Calculated properties

When PbTaSbO₆ in F4̄3m, No. 216 is calculated with SevenNet-0+D3(BJ) (machine-learned potential), the B0 is 187 GPa.

When Au₃In₄Sn₂ in P3m1, No. 156 is calculated with r²SCAN, the formation energy from the elements is -0.23 eV atom⁻¹.

When Ag₂PdH₄ in I4/mmm, No. 139 is calculated with DFT-LDA, the average DOS within approximately ±0.2 eV of the Fermi level is 0.060 states/eV per atom.

When L12 TiPt₃ is calculated with TPSS, the cell volume per atom is 15.1 Å3/atom. Experiment gives TiPt3 (Pm-3m) a volume of 14.80 Å³/atom (diffraction).

When CSi3 in P3m1 is calculated with r²SCAN, the average DOS within approximately ±0.2 eV of the Fermi level is 0.199 states/eV per atom and the mean Fermi velocity ⟨vF⟩ is 5.427 10⁵ m/s.

We ran rVV10 on GeBi₃InTe₇ in P3m1, No. 156 (pressure: 3 GPa) and found that its volume strain εV is -6.715 %.

We ran GGA-PBEsol on Se in Pmma (+2.4% biaxial strain in the (100) plane, other dimensions held) and found that its average distance from each atom to its closest neighbor is 2.659 Å, its shortest Se–neighbor distance in the first coordination shell is 2.659 Å and its longest Se–X distance (X = first-shell neighbor) is 3.029 Å.

We ran EAM (force field) on ordered W₀.₅Mo₀.₅ in Amm2, No. 38 (+1.5% uniaxial strain parallel to [010]) and found that its energy relative to the unstrained structure is 4.147 meV atom⁻¹ and its uniaxial normal stress (compression negative) is 5.544 GPa.

We ran GGA-PBE on TaMoSe₄ in P3̄m1, No. 164 ((0001) biaxial strain, ε = +1.5%) (remark: doubtful) and found that its average DOS within approximately ±0.4 eV of the Fermi level is 0.349 states/eV per atom.

When SnAsGe₂ in Pmm2, No. 25 is calculated with DFT-LDA, the average DOS within approximately ±0.2 eV of the Fermi level is 0.380 states/eV per atom and the mean Fermi velocity ⟨vF⟩ is 9.822 10⁵ m/s.

When TaWMo₂Se₈ in P3m1, No. 156 is calculated with vdW-DF2, the average DOS within approximately ±0.4 eV of the Fermi level is 0.197 states/eV per atom.

We ran revPBE+D3 on ordered Mg₀.₅Zn₀.₅O in P3m1, No. 156 and found that its calculated lowest direct band-gap energy E_dir is 1.950 eV. In the lab, Mg0.5Zn0.5O (alloy, P63mc) shows a band gap of 4.5 eV (film).

When TiGeSi₂O₈ in P3m1, No. 156 (pressure: 20 GPa) is calculated with HSEsol, the calculated lowest direct band-gap energy E_dir is 6.277 eV.

When SrPbTi₂O₆ in I4mm, No. 107 (-0.75% uniaxial strain parallel to [100]) is calculated with GGA-PBE, the length of lattice vector c is 9.020 Å, the volumetric mass density is 6.031 g/cm3, the average distance from each atom to its closest neighbor is 2.003 Å, the shortest O–neighbor distance in the first coordination shell is 1.767 Å, the longest O–X distance (X = first-shell neighbor) is 1.975 Å and the average strain perpendicular to the loading direction is 1.411 %.

When wurtzite zinc telluride in P6₃mc, No. 186 is calculated with GGA-PBEsol, the volumetric mass density is 5.731 g/cm3, the average distance from each atom to its closest neighbor is 2.627 Å, the a-axis lattice constant is 4.281 Å, the length of lattice vector c is 7.046 Å and the average distance from the Zn site to its 4 nearest neighbors is 2.628 Å. In the lab, it shows a = 4.31, c = 7.09 Å (hexagonal high-temperature form, high-temperature form, above 430 C). In the lab, ZnTe (zincblende, F-43m) shows a density of 5.636 g/cm³.

When an atomically thin sheet of Mn₂PBiS₆ is calculated with DFT-LDA (remark: doubtful), the electron work function is 5.33 eV.

When GaAlP2 in P3m1 (at 20 GPa) is calculated with MACE-MPA-0 (machine-learned potential), the cell volume per atom is 17.8 Å3/atom.

When PbCaHfSnO₆ in F4̄3m, No. 216 is calculated with GGA-PBE (remark: doubtful: it includes the strain energy of another functional's geometry), the formation energy from the elements is -2.29 eV atom⁻¹.

We ran PET-MAD-S 1.6 (machine-learned potential) on Sn₄Si₃C in P3m1, No. 156 and found that its elastic stiffness c11 is 26.65 GPa, its elastic stiffness c12 is 91.01 GPa, its elastic stiffness c13 is 40.58 GPa, its elastic stiffness c33 is 139.0 GPa and its elastic stiffness c44 is 23.55 GPa.

When CrO in P42/mmc (-1.6% biaxial strain in the (001) plane) is calculated with r²SCAN, the a-axis lattice constant is 2.890 Å, the length of lattice vector c is 5.439 Å, the volumetric mass density is 4.969 g/cm3, the average distance from each atom to its closest neighbor is 1.984 Å, the shortest Cr–neighbor distance in the first coordination shell is 1.984 Å and the longest Cr–X distance (X = first-shell neighbor) is 1.984 Å.

We ran GGA-PBE on nickel monosilicide in P6₃/mmc, No. 194 (NiAs-type starting geometry) and found that its cell volume per atom is 12.9 Å3/atom. Experimentally, NiSi (Pnma) has a volume of 12.10 Å³/atom (diffraction).

When MgZnPF in P-6m2 is calculated with PBE+D3, the G_VRH is 32.57 GPa, the VRH Young's modulus is 85.64 GPa, the elastic stiffness c11 is 130.7 GPa, the elastic stiffness c12 is 78.64 GPa and the elastic stiffness c13 is 27.48 GPa.

We ran PET-MAD-S 1.6 (machine-learned potential) on TaTiCN in P4/mmm, No. 123 and found that its lowest optical phonon frequency at Γ (imaginary shown as negative) is 136.5 cm-1.

We ran GGA-PBE on BaIn₄Si₃ in P4/mmm, No. 123 (+2.4% uniaxial strain parallel to [100]) and found that its average DOS within approximately ±0.2 eV of the Fermi level is 0.487 states/eV per atom, its energy relative to the unstrained structure is 0.638 meV atom⁻¹ and its uniaxial normal stress (compression negative) is 0.264 GPa.

We ran r²SCAN on a sheet of Sb2STe2 and found that its E_vac − E_CBM is 4.30 eV.

When LaBiAl₂O₆ in I4̄2m, No. 121 (-1% uniaxial strain parallel to [001]) is calculated with GGA-PBEsol, the cell volume per atom is 10.7 Å3/atom.

When NaCrN₂ in I4̄2d, No. 122 ((001) biaxial strain, ε = +1.6%) is calculated with r²SCAN, the calculated bandgap energy is 0.00 eV.

When zinc-blende aluminum phosphide in F4̄3m, No. 216 ((111) biaxial strain, ε = +3%) is calculated with GGA-PBEsol, the energy relative to the unstrained structure is 20.30 meV atom⁻¹ and the mean in-plane stress σ∥ (positive = tensile) is 5.146 GPa.

When LiCuNiO2 in Pnma is calculated with PBE+U, the a-axis lattice constant is 5.784 Å, the lattice parameter b is 2.920 Å and the length of lattice vector c is 12.42 Å.

We ran r²SCAN on Si₃GeSn₂ in Imm2, No. 44 (+1.6% uniaxial strain parallel to [001]) and found that its longest Ge–X distance (X = first-shell neighbor) is 2.613 Å.

When Mn₄Ta₂O₉ in P3̄c1, No. 165 is calculated with r²SCAN, the magnetic moment per atom is 0.00 Bohr magnetons per atom.

We ran HSE06@PBE on CdTeMoO₆ in P4̄2₁m, No. 113 ((001) biaxial strain, ε = +2.4%) (remark: doubtful: the step to a band edge, which was taken from another method's bands, may not hold here) and found that its calculated bandgap energy is 4.61 eV. In experiments on unstrained CdTeMoO6 (tetragonal, P-421m), the band gap is 3.59 eV.